compound & space group & theory & bulk modulus B [GPa] & observed \\
\hline
KIn2Sb2 & R-3m & r2SCAN+rVV10 & 29 & - \\
GaBeCdCuTe$_{4}$ & I$\bar{4}$ & r2SCAN+rVV10 & 54 & - \\
Ni$_{5}$Sr$_{6}$O$_{15}$ & P321 & r2SCAN+U & 116 & - \\
monoclinic ZnAs$_{2}$ & - & r2SCAN & 63 & bulk modulus 56 GPa \\
GeSe$_{2}$O$_{8}$ & P$\bar{3}$ & r2SCAN+D4 & 40 & - \\
AlB2-type MoB$_{2}$ & - & r2SCAN & 314 & bulk modulus 317 GPa (powder, synchrotron XRD in a diamond anvil cell to 32.1 GPa) \\
CuBaKO$_{3}$ & Pbca & r2SCAN+U & 50 & - \\
perovskite TiHgO$_{3}$ & R$\bar{3}$c & r2SCAN+rVV10 & 211 & - \\
Bi$_{8}$PbSe & Imm2 & r2SCAN+rVV10 & 36 & - \\
MgCu2-type Ni$_{2}$Y & - & r2SCAN & 129 & - \\
Co$_{11}$Ca$_{2}$O$_{22}$ & P1 & r2SCAN+U & 59 & - \\
Pt$_{6}$AsS$_{11}$ & P2/m & r2SCAN & 51 & - \\